Simulation summary

CsBa2SnS4Cl (P21/c)
functional: B3LYP
V/N: 33.4 Å3/atom
measured: volume 30.44 Å³/atom (153 K, diffraction)

La4Cu6MnS10 (P-1, no. 2)
functional: revPBE
V/N: 20.0 Å3/atom
measured: volume 19.36 Å³/atom (diffraction)

SnNb2O6 (C2/c)
functional: SCAN
lattice parameter a: 17.136 Å
b-axis lattice constant: 4.885 Å
c-axis length: 5.583 Å
lattice parameter β: 91.36 deg
measured: SnNb2O6 (C2/c): a = 17.12 Å (film, 20 nm, X-ray diffraction, on the paper's own axes)

antifluorite K2O (Fm-3m, no. 225)
functional: MACE-MPA-0 (a learned potential that was trained on PBE), at its own relaxed structure and not DFT's
V/N: 23.0 Å3/atom
measured: volume 22.22 Å³/atom (diffraction)

Ba2V2Te2O11 (P21/m, no. 11), at the r2SCAN geometry
functional: DD-RSH-CAM with spin-orbit coupling
computed E_gap: 6.09 eV

Fe2MnGa (Fm-3m, no. 225)
functional: HSE06+D3
site-resolved spin magnetic moment of Fe: 3.06 μB
site-resolved spin magnetic moment of Mn: 3.98 μB

MoI2 (Cmce, no. 64)
functional: vdW-DF-cx
site-resolved spin magnetic moment of Mo: 0.00 μB

CdSb (Pbca, no. 61)
functional: vdW-DF3-opt2
incompressibility: 43 GPa

claudetite I (As2O3)
functional: B3LYP
remark: it relaxed far from the starting structure
V/N: 26.1 Å3/atom
measured: volume 15.41 Å³/atom (diffraction)

ferroelectric LiNbO3 (R3c, no. 161)
functional: DFT-PBE
remark: of the electrons alone, at long wavelengths
refractive index (RI): 2.29
birefringence Δn: 0.0668
measured: refractive index 2.2 (average index), size of the birefringence 0.086 (single crystal, at 633 nm)

pyrite CoS2
functional: revPBE
C33: 197 GPa
C44: 69.2 GPa
C66: 69.2 GPa

spinel-type K2Hg(CN)4
functional: HSE06+D3
lattice parameter a: 12.727 Å
measured: a = 12.79 Å (H1_1 (spinel type), diffraction)